Simulation summary

Ga$_6$AlAsSb$_6$ (Imm2), -0.5% uniaxial strain along [100] by PET-OMAD-S (machine-learned potential) (remark: without LO-TO splitting) -> highest zone-center phonon 321 cm⁻¹
ZrMoS$_4$ (Pm), +3% biaxial strain in the (001) plane by rVV10 -> density of states within about 0.2 eV of the Fermi level 0.732 states/eV per atom, energy relative to the unstrained cell 21.19 meV/atom, mean in-plane stress, positive in tension 5.313 GPa
Sr$_2$AgAs (R$\bar{3}$m), on the lattice of Sr2AgP by DFT-HSE06 -> mean distance to the nearest neighbour 3.147 Å, mean distance from the As site to its 6 nearest neighbours 3.046 Å
Ti$_2$AgCu (P4mm) by DFT-PBEsol -> density of states within about 0.2 eV of the Fermi level 0.582 states/eV per atom, mean Fermi velocity 3.765 10⁵ m/s, shear modulus (Hill average) 62.75 GPa, Young's modulus (Hill average) 163.7 GPa, elastic constant C11 188.4 GPa, elastic constant C12 112.4 GPa
NaCa$_2$AsO (P4/mmm) by MACE-MPA-0+D3(BJ) (machine-learned potential) -> shear modulus (Hill average) 43.02 GPa, Young's modulus (Hill average) 105.4 GPa, elastic constant C11 128.8 GPa, elastic constant C12 42.60 GPa, elastic constant C13 26.60 GPa, elastic constant C33 127.8 GPa
ZrPtO$_4$ (I4$_1$md) by DFT-HSE06 (remark: without LO-TO splitting) -> highest zone-center phonon 786 cm⁻¹
half-Heusler ErPtBi, +2% biaxial strain in the (001) plane by DFT-PBEsol -> density 12.59 g/cm³, mean distance to the nearest neighbour 2.904 Å, shortest distance from Er to its first shell of neighbours 2.904 Å, longest distance from Er to its first shell of neighbours 2.904 Å, strain normal to the (001) plane -1.650 %
Li$_4$HCl$_2$Br (P2/m) by DFT-r2SCAN -> lowest optical phonon at the zone centre (negative if imaginary) -137.9 cm⁻¹, mean electronic relative permittivity 3.004, long-wavelength refractive index (mean over directions) 1.733
V$_2$CuPd$_5$ (I4/mmm) by r2SCAN+SOC -> volume 14.0 Å³ per atom
W$_3$Fe (R$\bar{3}$m) by DFT-PBEsol -> formation energy 0.16 eV per atom
Hg5SSe3Te (R3m) by DFT-PBEsol -> volume 29.2 Å³ per atom
HgCd4Se5 (I-4) by r2SCAN+SOC -> formation energy -0.66 eV per atom
CaMgSi (F$\bar{4}$3m) by DFT-r2SCAN -> calculated band gap 0.90 eV; vs measured: CaMgSi (Pnma): band gap = 0.26 eV (photoemission)
LaYHgZn (F-43m) by DFT-r2SCAN (remark: without LO-TO splitting) -> highest zone-center phonon 125 cm⁻¹
TaNbW$_2$C$_3$ (R3m) by DFT-PBEsol -> density of states within about 0.2 eV of the Fermi level 0.427 states/eV per atom, shear modulus (Hill average) 154.2 GPa, Young's modulus (Hill average) 397.6 GPa, elastic constant C11 539.1 GPa, elastic constant C12 163.5 GPa, elastic constant C13 227.2 GPa
InGaAl2P4 (Cm) by DFT-r2SCAN -> formation energy -0.58 eV per atom
ordered PbS$_{0.8}$Te$_{0.2}$ (R$\bar{3}$m), +2% biaxial strain in the (11-20) plane by PET-OMat-S (machine-learned potential) (remark: without LO-TO splitting) -> highest zone-center phonon 219 cm⁻¹
ZnS (P3m1), -0.5% biaxial strain in the (10-10) plane by DD-r2SCANH -> calculated smallest direct gap 3.927 eV; vs measured: unstrained ZnS (cubic, F-43m): band gap = 3.67 eV (298 K)
Mo3S4SeTe (Cm) by DFT (LDA) -> calculated band gap 0.68 eV
Ta$_2$PtAl$_3$ (P6$_3$/mmc) by DFT-HSE06 (remark: without LO-TO splitting) -> highest zone-center phonon 538 cm⁻¹
ordered CsK$_{1.5}$Na$_{0.5}$H$_2$Cl (C2) by DFT-r2SCAN -> density 2.181 g/cm³, mean distance to the nearest neighbour 2.716 Å, lattice constant a 6.878 Å, lattice constant b 15.47 Å, lattice constant c 6.882 Å, β of the conventional cell 90.12 °
CaO$_2$ (Cmcm) by DFT-HSE06 -> calculated band gap 4.51 eV
ZrGeS3Te (P3m1), on the lattice of ZrSnS3Te by rVV10 -> lowest optical phonon at the zone centre (negative if imaginary) 20.71 cm⁻¹
AgAlTe$_2$ (P4$_2$/m) by vdW-DF3-opt1 -> electron effective mass 0.69 electron masses